First-principles data

Cd$_6$Te$_5$Se (P31m) was studied in HSE06, where its volume per atom equals 34.2 Å3/atom. Within LDA, Ag$_2$HgGeSe$_2$Te$_2$ (Fmm2) (uniaxially strained by -3% along [100]) is found to have a volume per atom of 27.6 Å3/atom. Within MACE-MPA-0 (machine-learned potential), Sr$_2$AgAs (Fm-3m) is found to have a volume per atom of 29.1 Å3/atom. Within HSE06, AlSb (F-43m) (at 1 GPa) is found to have a volume per atom of 28.9 Å3/atom. Experimentally, AlSb (F-43m) at ambient pressure has a volume of 28.86 Å³/atom (diffraction). Within LAK, CdZrAg (P6$_3$/mmc) is found to have a volume per atom of 21.3 Å3/atom. RbScS$_2$ (P6$_3$/mmc) was studied in SOGGA, where its volume per atom equals 23.3 Å3/atom. As measured, RbScS2 (R-3m) has a volume of 23.98 Å³/atom (293 K, diffraction). P$_2$S (P2$_1$/m) was studied in r2SCAN+D3(BJ), where its volume per atom equals 19.5 Å3/atom. Cd$_5$ZnO$_6$ (P-4m2) was studied in mBEEF, where its volume per atom equals 19.4 Å3/atom. PbSiC (P-3m1) was studied in HSE06, where its volume per atom equals 21.4 Å3/atom. Within PET-OMat-S (machine-learned potential), InAlPSb (Pmm2) (1.5 GPa) is found to have a volume per atom of 27.2 Å3/atom. Ta10MoW (C2/m) was studied in PBEsol, where its volume per atom equals 17.2 Å3/atom. Within LAK, Mg6CdZn (I4/mmm) is found to have a volume per atom of 21.3 Å3/atom. orthorhombic LaTaO$_4$ was studied in SevenNet-l3i5 (machine-learned potential), where its volume per atom equals 14.1 Å3/atom. Measurements on LaTaO4 (Cmc21) find a volume of 13.63 Å³/atom (diffraction). Within HSE06, CdMg$_3$S$_4$ (Pmm2) is found to have a volume per atom of 23.3 Å3/atom. Within r²SCAN, SrCaAuZn (Amm2) is found to have a volume per atom of 28.0 Å3/atom. Within PBEsol, BaSrAgBi (F-43m) (at 6 GPa) is found to have a volume per atom of 29.0 Å3/atom.